At the hybrid DFT (HSE06) level, a (101)-oriented surface of tetragonal CoNi5 (space group P4/mmm) (9.5 Å thick film) shows a calculated electronic band gap of 0.00 eV. According to EV93, monoclinic Cs3KAg2SbAs (space group Pm) has a calculated electronic band gap of 1.39 eV. At the DFT (LDA) level, ZrSnS2Se2 (space group Pmn21) shows a calculated electronic band gap of 0.00 eV. At the DFT (LDA) level, a (010)-oriented surface of monoclinic SnGe4C (space group Cm) (3.8 Å thick film) shows a calculated electronic band gap of 0.64 eV. At the DFT (PBEsol) level, a (100)-oriented surface of orthorhombic La3Cu (space group Imm2) (3.6 Å thick film) shows a calculated electronic band gap of 0.00 eV. At the DFT (LDA) level, monoclinic Ca5LaN4 (space group C2/m) shows a calculated electronic band gap of 0.00 eV. At the WC level, monoclinic KScTi2O6 (space group C2/c) shows a calculated electronic band gap of 3.39 eV. At the DFT (r2SCAN) level, a (110)-oriented surface of tetragonal cerium disilicide (space group I41/amd) (8.6 Å thick film) shows a calculated electronic band gap of 0.00 eV. Measurements on bulk CeSi2 (I41/amd) find a band gap of 0 eV (a metal, no gap). At the hybrid DFT (HSE06) level, a (100)-oriented surface of tetragonal CaY2O2 (space group I4/mmm) (7.8 Å thick film) shows a calculated electronic band gap of 0.00 eV. According to DFT (r2SCAN), monoclinic La4RhIn (space group C2/c) has a calculated electronic band gap of 0.00 eV. At the DFT (PBEsol) level, monoclinic HfZr2Fe7Co2 (space group C2) shows a calculated electronic band gap of 0.00 eV. At the r²SCAN+D3(BJ)-ATM level, a nanosheet of monoclinic Hf4ZrSTe9 (space group Cm) (1 layer thick) shows a calculated electronic band gap of 0.00 eV.